Calculated properties

GGA-PBEsol gives RbVCl3 (space group P63/mmc) (+2.25% (0001) biaxial strain) a max. atomic spin moment ms of 2.493 μ_B. Experimentally, unstrained RbVCl3 (P63/mmc) has an ordered moment of 2.31 μB (for V, extrapolated to 0 K, by neutron scattering).

r²SCAN predicts that InGaS3 (space group R3c) (+3% (0001) biaxial strain, out-of-plane dimension fixed) (remark: without LO-TO splitting) has an ω_max(Γ) of 328 1/cm.

GGA-PBE predicts that Li2TaNbO6 (space group P4/m) (at p = 8 GPa) has a volume per atom of 11 Å³/atom.

GGA-PBEsol predicts that CrTiNbN3 (space group P3m1) has a magnetic moment per atom of 0.4 Bohr magnetons per atom.

PET-MAD-S 1.6+D3(BJ) (machine-learned potential) gives Hf3S4Se2 (space group P-3m1) (P-3m1-ordered, unlike-pair fraction 17%) a formation energy per atom of -1.8 eV atom⁻¹.

r²SCAN predicts that wurtzite InSb (+1.6% (0001) biaxial strain) (remark: without LO-TO splitting) has an ω_max(Γ) of 169 1/cm. Experiment gives unstrained InSb (zinc blende, F-43m) a highest zone-centre phonon of 180 cm⁻¹ (Raman spectroscopy).

GGA-PBEsol gives Ba3PbS4 (space group Pm-3m) a hole eff. mass (directional harmonic avg.) of 0.217 m_0, an isotropic shear modulus μ (Hill approximation) of 25.92 GPa, an aggregate Young's modulus Y (VRH) of 66.01 GPa, a C11 of 112.0 GPa and a C12 of 16.78 GPa.

PET-OMat-S (machine-learned potential) gives CsPbCl3 (space group R3m) a volume per atom of 38 Å³/atom. Experimentally, CsPbCl3 (Pm-3m) has a volume of 35.22 Å³/atom (diffraction).